Calculated properties

When Al2GaInN3P (space group Imm2) is calculated with r2SCAN meta-GGA, the density is 4.630 g/cm³, the mean distance to the nearest neighbour is 2.014 Å, the lattice constant a is 6.718 Å, the lattice constant b is 6.919 Å and the lattice constant c is 9.615 Å.

We ran r2SCAN meta-GGA on Al7NP6 (space group I-4m2) and found that its hole mass (harmonic mean over directions) is 0.399 m_e.

We ran PET-OMat-S (machine-learned potential) on Ta5NbC2As2 (space group Amm2) and found that its volume is 14.9 Å³ per atom.

When HfS2SnTe2 (space group P-3m1) (+2% biaxial strain parallel to (0001), zero out-of-plane strain) is calculated with rev-vdW-DF2 (remark: doubtful), the energy relative to the unstrained cell is 7.420 meV/atom.

We ran SevenNet-0 (machine-learned potential) on cesium hexafluorouranate(V) (CsUF6) (space group R-3) and found that its bulk modulus is 17 GPa.

We ran r2SCAN+D3(BJ) on C6H3Cl2NO2 (space group P21/m) (at 4 gigapascals) and found that its volume is 10.4 Å³ per atom. Measurements on C6H3Cl2NO2 (P21/m) at ambient pressure find a volume of 13.26 Å³/atom (293 K, diffraction).

We ran HSE06+D3(BJ) on C10H2I2O2S2 (space group P21/c) (at 3 gigapascals) and found that its computed band gap is 1.14 eV.

When Pt5Zn3 (space group R-3m) is calculated with r2SCAN meta-GGA, the volume is 14.7 Å³ per atom.

When C2SiTi (space group R3m) (R3m-ordered, unlike-pair fraction 50%) is calculated with DFT (PBEsol), the volume is 11.6 Å³ per atom.

When CrTe5 (space group Cmmm) is calculated with DFT (PBEsol), the volume is 29.0 Å³ per atom.

We ran rMS-RPBEl on CdCu2S2Se2Sn (space group C2) (remark: doubtful: it includes the strain energy of another functional's geometry) and found that its energy relative to the Fmm2 order is 1.386 meV/atom.

We ran WC on B2 RhTi (space group Pm-3m) and found that its density of states within about 0.2 eV of the Fermi level is 1.437 states/eV per atom and its mean Fermi velocity is 3.436 10⁵ m/s.

When antifluorite magnesium silicide is calculated with r2SCAN meta-GGA, the Poisson's ratio (Hill average) is 0.161, the longitudinal speed of sound in a polycrystal is 7.982 km/s, the transverse speed of sound in a polycrystal is 5.074 km/s and the elastic Debye temperature is 601.0 K. In the lab, it shows a Poisson's ratio of 0.18 and a Debye temperature of 578 K (from elastic constants, from measured elastic constants).

We ran DFT (PBEsol) on hcp Co (space group P63/mmc) (spins up-down-up-down) and found that its magnetic moment is 0.00 μB per atom. In experiments on Co (P63/mmc), the saturation moment per atom is 1.72 μB (from saturation magnetisation).

We ran r2SCAN meta-GGA on B2Ga3P2Sb3 (space group I-4m2) and found that its density of states within about 0.2 eV of the Fermi level is 0.063 states/eV per atom.

We ran DFT (PBEsol) on dipotassium disulfide (KS) (space group P63/mmc) (B4-type starting model) and found that its formation energy is -0.19 eV per atom. In the lab, K2S2 (P-62m) shows a formation enthalpy of -432.2 kJ/mol (298 K).